DFT results

Compound	Space group	Case	Functional	Remark	Result	expt.
CaLu3Pd4	Im-3m	wavelength: 633, thickness: 10	PBEsol, from the optical spectrum	-	plasma energy of the free electrons 6.15 eV	-
La2Th3Sn3B	P63/mcm	-	r2SCAN+rVV10	the magnetic order is undecided	magnetic moment 0.08 μB per atom	-
shandite-type Co3In2S2	-	-	DFT-r2SCAN	-	magnetic moment 0.00 μB per atom	-
Er2NiGa3	Cm	-	DFT-PBEsol	-	mean linear thermal expansion at 300 K in the full quasi-harmonic approximation by PBEsol 14.6 10⁻⁶/K; share of the positive part of the expansion at 300 K that modes with a negative Grüneisen parameter cancel, by PBEsol 0.0 %; mismatch with 21 × 10⁻⁶/K of the mean linear thermal expansion at 300 K by PBEsol 7.5 10⁻⁶/K	-
TmRh4Al	I4/mmm	-	DFT-r2SCAN	4f moments left out	magnetic moment 0.00 μB per atom	-
KBiO2	C2/c	-	r2SCAN, of the electrons alone, at long wavelengths	-	refractive index 1.986; birefringence 0.311	-
hexagonal ZnTe	P63mc	-	DFT-HSE06	-	theoretical least direct gap 2.18 eV; density 5.51 g/cm³	ZnTe (F-43m): density 5.6 g/cm³; ZnTe (P63mc): band gap 2.3 eV (nanostructure, micro-photoluminescence of single nanowires at room temperature)
Ba3P6O6N8	P-3	-	DFT-HSE06	-	static dielectric constant 11.3	-
Na2Hg3PbBi4	P4/mmm	-	DFT-PBEsol	-	volume 27.6 Å³ per atom	-
BaAu2(SO4)2	Ccce	-	r2SCAN+rVV10	-	density 6.16 g/cm³; cohesive energy 4.48 eV/atom	-
Cu3P	Pm-3m	-	DFT-r2SCAN	-	electronic permittivity 8.90; lowest optical vibration at Γ -108 cm⁻¹; highest vibration at Γ, with the longitudinal shift 440 cm⁻¹	-
Rb2IrInH6	Fm-3m	-	DFT-HSE06	-	theoretical band gap 1.86 eV	-
Sc3RuRh2Sn3	P-62m	element: Sn	a learned potential, harmonic, on a structure that the potential relaxed and DFT didn't	-	lowest optical phonon at Γ (negative if imaginary) by a learned potential 97 cm⁻¹; highest phonon at Γ without the LO shift by a learned potential 257 cm⁻¹; lowest phonon among the waves that double the cell (negative if imaginary) by a learned potential 63 cm⁻¹; most imaginary phonon (negative, or 0 if there is none) by a learned potential 0 cm⁻¹; top of the phonon spectrum by a learned potential 279 cm⁻¹; mean phonon frequency by a learned potential 164 cm⁻¹	-
Hf2GeN2I4	Amm2	-	r2SCAN+D4	-	volume 27.9 Å³ per atom	-
Ta2Ru3RhB4	P1	-	PBE, from the Fermi surface	-	mean plasma frequency 1.82 eV	-
Cs3Ir2Br9	P63/mmc	-	DFT-HSE06	-	theoretical band gap 2.84 eV	-